{"compound": "GaAlO3", "space_group": "Cm", "system": "neutral Al vacancy (site 3 of 3), 30-atom cell", "method": "HISS", "theoretical widest gap in the density of states around E_F [eV]": 2.634, "theoretical E_gap (HOMO-LUMO) [eV]": 2.389, "net μ_spin per cell [Bohr magnetons]": 3, "largest single-site spin moment (m_max) [Bohr magnetons]": 0.764, "experiment": "GaAlO3 (alloy, R-3c): band gap 6.45 eV (film, XPS energy-loss onset)"}
{"compound": "Bi", "space_group": "P63/mmc", "method": "PBEsol", "atomic volume [Å³ per atom]": 43, "experiment": "Bi (R-3m): volume 35.38 Å³/atom (diffraction)"}
{"compound": "GaPd2Sc(10-10)", "space_group": "P63/mmc", "system": "7.4-Å-thick slab", "method": "HSE06", "E_vac − E_F [eV]": 3.9}
{"compound": "VMo2TiS8", "space_group": "P3m1", "system": "Ta-for-Mo substitution (site 1 of 2), on 1 of 6 sublattice sites", "method": "r2SCAN", "remark": "doubtful: it includes the strain energy of another functional's geometry", "substitution energy E_sub [eV]": -0.6}
{"compound": "Cd5MgTe6(010)", "space_group": "Cm", "system": "6.9-Å-thick slab", "method": "vdW-DF2", "theoretical direct band gap [eV]": 1.413}
{"compound": "MnRuNiGa", "space_group": "F-43m", "system": "neutral Mn-on-Ga antisite, 32-atom cell, from the pure elements", "method": "MACE-MPA-0 (machine-learned potential)", "defect formation energy [eV]": 1.1}
{"compound": "Fe4Sb4Se3S", "space_group": "P1", "method": "PBEsol", "E_mix (ref. FeSbSe and FeSbS, both P21/c) [meV atom⁻¹]": 7.677}
{"compound": "BiInAu(10-10)", "space_group": "P63mc", "system": "7.8-Å-thick slab", "method": "PBEsol", "remark": "doubtful", "E_vac − E_F [eV]": 4.1}
{"compound": "In2CuAuTe4", "space_group": "C2", "method": "HSE06", "theoretical band gap E_g [eV]": 0.5}
{"compound": "Sb2SeTe2", "space_group": "C2/m", "method": "LDA", "remark": "doubtful: it includes the strain energy of another functional's geometry", "formation energy per atom [eV atom⁻¹]": -0.1}
{"compound": "TiTaWAl", "space_group": "P4mm", "system": "(110) surface, 11.5 Å film", "method": "MS-PBEl", "E_vac − E_F [eV]": 4.7}
{"compound": "AlSc2Si2", "space_group": "P4/mbm", "system": "Tl-for-Al substitution, on 1 of 6 sublattice sites", "method": "PBEsol", "substitution energy E_sub [eV]": 1.3}
{"compound": "Sn2Pb4S3Se3", "space_group": "P1", "system": "Ge-for-Pb substitution (site 4 of 4), on 1 of 8 sublattice sites", "method": "LDA", "remark": "doubtful: it includes the strain energy of another functional's geometry", "substitution energy E_sub [eV]": 0.7}
{"compound": "CuBaGe3", "space_group": "I4mm", "system": "La-for-Ba substitution, on 1 of 5 sublattice sites", "method": "r2SCAN", "D(E) averaged from about 0.4 eV below to about 0.4 eV above E_F [states/eV per atom]": 0.258}
{"compound": "Cu3Pt2Co2", "space_group": "C2/m", "method": "r2SCAN", "net spin moment [μ_B/atom]": 0.6}
{"compound": "SnTaSe2(11-20)", "space_group": "P-6m2", "system": "10.2-Å-thick slab", "method": "rVV10", "E_vac − E_F [eV]": 4.3}
{"compound": "BaH4O2Br2", "space_group": "C2/c", "method": "PBEsol", "theoretical band gap E_g [eV]": 4.5}
{"compound": "PtVNb6", "space_group": "I4/mmm", "method": "PBEsol", "lowest ω_opt(Γ) (< 0 if imaginary) [1/cm]": 108.6}
{"compound": "AlPd9Zr2", "space_group": "P4/mmm", "system": "neutral Al antisite on the Pd site (site 3 of 4), 24-atom supercell", "method": "PBEsol", "D(E) averaged from about 0.4 eV below to about 0.4 eV above E_F [states/eV per atom]": 0.444}
{"compound": "A15 AuV3", "system": "La-for-vanadium substitution, on 1 of 24 sublattice sites", "method": "HSE06", "substitution energy E_sub [eV]": 2.9}
{"compound": "SnLiBr3", "system": "neutral vacant Li site in a sheet, 20-atom simulation cell, with respect to the elemental phases", "method": "LDA", "remark": "doubtful: it includes the strain energy of another functional's geometry", "defect formation energy [eV]": 3.3}
{"compound": "SnLa(001)", "space_group": "Cmcm", "system": "13.2-Å-thick slab", "method": "PBEsol", "surface formation energy [J m-2]": 0.9}
{"compound": "FeAl6", "space_group": "Cmcm", "system": "Ni substituting for Fe, 1 in 4", "method": "r2SCAN", "cell parameter a [Å]": 7.375, "b-axis length [Å]": 6.435, "c [Å]": 8.682, "average bond length at the dopant site (10 nearest neighbors) [Å]": 2.546, "volume change per atom [%]": 0.325}
{"compound": "SnAgSc", "space_group": "P63mc", "method": "r2SCAN", "atomic volume [Å³ per atom]": 22, "experiment": "SnAgSc (P-62m): volume 20.94 Å³/atom (293 K, diffraction)"}